How well do first-principles methods describe AlB2-type CrB2?

C11. Calculations give 647 GPa with r²SCAN0, 610 GPa with PBE, 558 GPa with BLYP, 625 GPa with r²SCANh, 557 GPa with LDA, 662 GPa with PBE0, 631 GPa with revTPSS, 596.4 GPa with PBEsol, 597 GPa with BEEF-vdW, 644 GPa with PBE+D3, 635 GPa with r²SCAN+D4, 607.9 GPa with r2SCAN, 534 GPa with AM05 and 644.8 GPa with HSE06. In the lab it is 583.7 GPa (single crystal, 300 K, rectangular parallelepiped resonance).

Thermal expansion at 300 K. Calculations give 6.7 10⁻⁶/K with r²SCAN, quasi-harmonic to first order and 6.7 10⁻⁶/K with r2SCAN. Measurements give 10.5 10⁻⁶/K (300 to 1300 K) and 11 10⁻⁶/K (273 to 1473 K).

Lattice thermal conductivity at 300 K. Calculations give 82 W/(m K) with r2SCAN. Experiment gives 22.3 W/(m K) (thermal conductivity, 293 K), 32 W/(m K) (thermal conductivity, hexagonal), 22 W/(m K) (thermal conductivity, ceramic, 298 K, pressed and sintered) and 20.5 W/(m K) (thermal conductivity, hexagonal, ceramic, 298 K).

Lattice constant c. Calculations give 3.107 Å with r²SCANh, 3.079 Å with MS2, 3.056 Å with r2SCAN, 3.089 Å with HSE06, 2.85 Å with LDA, 3.081 Å with RPBE, 3.047 Å with PBE, 2.932 Å with PBEsol, 3.04 Å with HSE06+D3, 3.073 Å with revPBE, 3.086 Å with PBE0, 3.06 Å with BEEF-vdW, 3.039 Å with optB86b-vdW and 3.022 Å with vdW-DF-cx. Measurements give 3.066 Å (AlB2 type).

Poisson's ratio. Calculations give 0.163 with r²SCAN+rVV10, 0.159 with HSE06+D3, 0.158 with LAK, 0.204 with PBE, 0.208 with rVV10, 0.19 with revTPSS, 0.255 with LDA, 0.192 with BEEF-vdW, 0.147 with HSE06, 0.16 with PBE0, 0.163 with r2SCAN, 0.267 with PBEsol, 0.142 with r²SCAN0 and 0.161 with r²SCAN+D4. Measurements give 0.206 (single crystal, 300 K, rectangular parallelepiped resonance) and 0.207 (300 K, Hill average of measured elastic constants).

C44. Calculations give 157 GPa with r²SCAN+D3, 156 GPa with vdW-DF3-opt2, 181.4 GPa with PBEsol, 172 GPa with PBE0, 159 GPa with vdW-DF-cx, 182 GPa with revTPSS, 195 GPa with LDA, 147 GPa with r2SCAN, 194 GPa with HSE06+D3, 150 GPa with PBE, 115 GPa with vdW-DF2, 142 GPa with r²SCANh, 22.13 GPa with SevenNet-0 (machine-learned potential) and 153 GPa with rev-vdW-DF2. Experiment gives 143.1 GPa (single crystal, 300 K, rectangular parallelepiped resonance).